Computed values

Calculations on orthorhombic In₂GaAlSb₂As₂ (Pmm2) with PET-OMat-S (machine-learned potential) yield a G_VRH of 25.83 GPa, an isotropic Young's modulus in the Voigt–Reuss–Hill (VRH) scheme of 65.53 GPa, a Γ-point frequency of the computational cell's topmost phonon branch of 305.4 cm-1, an excess enthalpy over a mechanical mixture of Pmm2 In₂GaAlSb₄ and Pmm2 In₂GaAlAs₄ of 21.35 meV per atom, a Poisson's ratio from the Hill-averaged bulk and shear moduli of 0.269 and a hardness (Vickers, empirical estimate) of 3.900 GPa.
Calculations on a (11-20)-oriented trigonal Co₂Al surface (P-3m1) (d_slab = 7.9 Å) with EAM (force field) yield a surface energy γ of 1.49 J/m^2.
With PBEsol, we obtain for a (0001)-oriented hexagonal close-packed Ni surface (d_slab = 4.0 Å) an average nearest-neighbour interatomic distance of 2.407 Å, a film thickness measured between the outermost atomic centers of 1.950 Å and a smallest interatomic separation of 2.407 Å.
Calculations on a (100)-oriented orthorhombic Ga₃NAs₂ surface (Imm2) (d_slab = 5.6 Å) with PW91 yield an ionization potential of 5.11 eV.
With PBEsol, we obtain for tetragonal Ni₂TlS₂ (I4/mmm) a cell length a of 3.718 Å, a lattice parameter c of 12.54 Å, a mass density of 7.397 g/cm^3, an average nearest-neighbour interatomic distance of 2.426 Å and a smallest interatomic separation of 2.218 Å. In experiments on it, a = 3.79, c = 12.77 Å (ThCr2Si2-type tetragonal, 300 K, powder XRD).
With PET-MAD-S 1.6+D3(BJ) (machine-learned potential), we obtain for monoclinic Ru₂GaP (P2₁) a wavenumber of the lowest-lying optical phonon at the Brillouin zone centre (negative if imaginary) of 122.6 cm-1.
With LDA, we obtain for a (11-20)-oriented EuGe2-type CaSi₂ surface (P-3m1) (d_slab = 5.8 Å) (remark: doubtful: it includes the strain energy of another functional's geometry) a surface energy γ of 1.05 J/m^2.
Calculations on a (10-11)-oriented rhombohedral Co₂Ni₂Cu surface (R-3m) (d_slab = 6.4 Å) with r²SCAN+rVV10 yield a workfunction of 4.59 eV.